DFT results

We ran r2SCAN meta-GGA on HfW8Al (space group C2/m) and found that its ΔH_f is 0.0 eV atom⁻¹. We ran r2SCAN+rVV10 on ordered CdTe0.75S0.25 (space group R3m) and found that its shear modulus of elasticity is 14 GPa and its Young's modulus is 38 GPa. When YPd5Bi2 (space group I4/mmm) is calculated with r2SCAN meta-GGA, the ω_p,min over all directions is 3.28 eV, the free-carrier plasma frequency along the direction where it is highest is 4.30 eV, the root mean square Fermi velocity is 5.92 10⁵ m/s, the resistivity × mean free path (ρλ) is 20.0 10⁻¹⁶ Ω m², the ρ_0λ along the optimal transport axis is 17.3 10⁻¹⁶ Ω m² and the worst-axis ρλ product is 29.0 10⁻¹⁶ Ω m². When AgAlCr4Te8 (space group F-43m) is calculated with DFT (PBEsol), the magnetization M is 0.0 Bohr magnetons per atom. We ran r2SCAN+rVV10 with independent particles and HSE06's gap on CsYS2 (space group R-3m) (gap: HSE06, wavelength: 589, thickness: 500) and found that its variation of the optical absorption onset with polarisation is 0.02 eV, its abs. coeff. (589 nm) is 0.00 per μm, its photovoltaic efficiency limit for an absorber thickness of 500 nm is 0.5 %, its IPA optical dielectric constant is 4.66 and its Abbe number is 16.1. We ran r2SCAN+rVV10 on Tb2Ge2O7 (space group P41212) and found that its ΔH_f is -2.9 eV atom⁻¹. We ran DD-RSH-CAM with spin-orbit coupling on MoSeS (space group P-3m1) and found that its theoretical bandgap energy is 1.3 eV. When MoSeS (P3m1) is measured, the optical gap is 1.78 eV (film, 1 layer, 0 K, photoluminescence of the neutral exciton). When SiC (space group Pnnm) is calculated with r2SCAN meta-GGA, the volumetric mass density is 3.18 g cm⁻³, the signed distance to the hull of all other phases (positive above) is 41 meV atom⁻¹ and the cohesive energy is 6.40 eV atom⁻¹. When SiC (phase not stated) is measured, the density is 3.2 g/cm³ (fibre). When SiC (zinc blende, F-43m) is measured, the cohesive energy is 1185 kJ/mol. We ran r2SCAN meta-GGA on IrPdGa2 (331) (space group Fm-3m) and found that its E_vac − E_F is 4.7 eV. When La5Ni2Si3 (space group P63/m) is calculated with r2SCAN meta-GGA, the ΔH_f is -0.7 eV atom⁻¹. When PtGe3O8 (space group P-421m) is calculated with DFT (PBEsol), the bulk elastic modulus is 239 GPa. We ran r2SCAN meta-GGA on the (20-3) surface of Sc3C2 (space group C2/m) and found that its surface energy γ is 1.3 J/m^2.